Computed values

PbSe2 (I4/mcm), +1.5% uniaxial strain along [100], other dimensions held
functional: r2SCAN
remark: without LO-TO splitting
highest zone-center phonon: 268 cm-1

FeB-type hafnium monosilicide (Pnma)
functional: optB86b-vdW
density of states within about 0.2 eV of the Fermi level: 0.227 states/eV per atom

trigonal Ag₂SrTe₂ (P3̄m1)
functional: LDA
remark: doubtful: the cell is unstable against strain in DFT
elastic constant C11: 75.87 GPa
elastic constant C12: 47.04 GPa
elastic constant C13: 39.55 GPa
elastic constant C33: 74.72 GPa
elastic constant C44: -34.51 GPa

trigonal C₅Si₂Ta₂Ti (P3m1), -3% biaxial strain parallel to (112̄0)
functional: PET-OMAD-S (machine-learned potential)
volume: 11.9 Å³/atom

tetragonal Ge₂LaMnPd (I4̄m2)
functional: SevenNet-0 (machine-learned potential)
volume: 19.4 Å³/atom

rhombohedral Bi₂S₄Sr (R3̄m)
functional: rVV10
electron effective mass: 0.26 m_e

BaSnWO6 (P312)
functional: DD-RSH-CAM
calculated band gap: 5.45 eV

monoclinic As₂In₂ORb₂ (C2/m)
functional: PBEsol
shear modulus (Hill average): 17.56 GPa
Young's modulus (Hill average): 43.51 GPa
Poisson's ratio (Hill average): 0.239
longitudinal speed of sound in a polycrystal: 3.210 km/s
transverse speed of sound in a polycrystal: 1.881 km/s
elastic Debye temperature: 206.8 K

orthorhombic Ru₂V (Immm), +0.8% biaxial strain parallel to (100)
functional: MACE-MPA-0 (machine-learned potential)
remark: without LO-TO splitting
highest zone-center phonon: 173 cm-1

tetragonal H₂SSr₂ (I4/mmm)
functional: PBEsol
lowest optical phonon at the zone centre (negative if imaginary): 95.59 cm⁻¹
mean electronic relative permittivity: 4.859
long-wavelength refractive index (mean over directions): 2.204
birefringence (extraordinary less ordinary index): 0.033

cubic Co₃Ni (Pm3̄m), at 6 GPa
functional: PBEsol
volume: 10.1 Å³/atom

tetragonal MoTa₄ (I4/m)
functional: PBEsol
lowest optical phonon at the zone centre (negative if imaginary): 120.3 cm⁻¹
resistivity from phonons at 300 K (in the basal plane): 18.56 μΩ cm
resistivity from phonons at 300 K (along c): 11.96 μΩ cm
electron-phonon coupling constant λ: 0.644
electrons' mean free path at 300 K: 4.440 nm

orthorhombic Na₃S₂Se₂V (Fmm2)
functional: OFR2
hole mass (harmonic mean over directions): 0.618 m_e

Zr2CuB2 (Cmmm)
functional: r2SCAN
resistivity at 300 K: 27.2 μΩ cm

orthorhombic BaGeMg (Pnma)
functional: SevenNet-0 (machine-learned potential)
shear modulus (Hill average): 10.01 GPa
Young's modulus (Hill average): 26.59 GPa
Poisson's ratio (Hill average): 0.328
longitudinal speed of sound in a polycrystal: 2.984 km/s
transverse speed of sound in a polycrystal: 1.510 km/s
elastic Debye temperature: 163.0 K

hexagonal MgPd₂Zr (P6₃/mmc)
functional: PET-OMAD-S (machine-learned potential)
shear modulus (Hill average): 39.13 GPa
Young's modulus (Hill average): 106.3 GPa
elastic constant C11: 177.8 GPa
elastic constant C12: 89.75 GPa
elastic constant C13: 94.01 GPa
elastic constant C33: 218.8 GPa

Sr2SnAgN (P4/mmm)
functional: r2SCAN
remark: doubtful
Drude plasma energy (along c): 4.565 eV

tetragonal AuInSn₂ (P4mm)
functional: MACE-MPA-0 (machine-learned potential)
lowest optical phonon at the zone centre (negative if imaginary): 18.68 cm⁻¹

orthorhombic NiPdTi₅V (Pmm2)
functional: r2SCAN
density of states within about 0.2 eV of the Fermi level: 1.040 states/eV per atom

hexagonal Se₂SrZr (P6₃/mmc)
functional: SevenNet-l3i5 (machine-learned potential)
bulk modulus: 63 GPa

IrAl2 (Fm-3m)
functional: r2SCAN
formation energy: -0.78 eV/atom

orthorhombic CuKO (Cmcm)
functional: r2SCAN+D3(BJ)-ATM
remark: doubtful
hole mass (harmonic mean over directions): 0.739 m_e

Ga3AlN4 (Cm)
functional: r2SCAN
density: 5.122 g/cm³
mean distance to the nearest neighbour: 1.749 Å
lattice constant a: 11.27 Å
lattice constant b: 3.137 Å
lattice constant c: 5.431 Å
β of the conventional cell: 99.28 °

tetragonal AuBa₄Zn (P4/mmm)
functional: PET-OMat-S (machine-learned potential)
formation energy: -0.32 eV/atom

galena (lead sulfide) (Fm3̄m)
functional: r2SCAN+rVV10
calculated band gap: 0.58 eV
lab value: band gap = 0.4 eV (bulk)

rhombohedral Cr₂NiO₆Sn (R3)
functional: rigid-ion Morse (force field)
remark: without LO-TO splitting
highest zone-center phonon: 805 cm-1

B1 lithium fluoride
functional: HSE06
volume: 8.1 Å³/atom
lab value: volume = 8.17 Å³/atom (diffraction)

hexagonal ordered Ba₀.₅Ca₀.₅S (P6₃/mmc)
functional: MACE-MPA-0+D3(BJ) (machine-learned potential)
lowest optical phonon at the zone centre (negative if imaginary): 58.98 cm⁻¹

Mg5CdS3Se3 (Pmm2)
functional: LDA
volume: 19.1 Å³/atom

trigonal AsNO (P3₂), lattice fixed to that of PNO
functional: r2SCAN
static dielectric constant: 8.9

Cd3Hg2SSe4 (R3m)
functional: r2SCAN+SOC
remark: doubtful: the gap is so narrow that the bands may be crossed or inverted
calculated band gap: 0.02 eV

hexagonal Pt₂RhZn₃Zr₃ (P6̄2m)
functional: r2SCAN
calculated band gap: 0.00 eV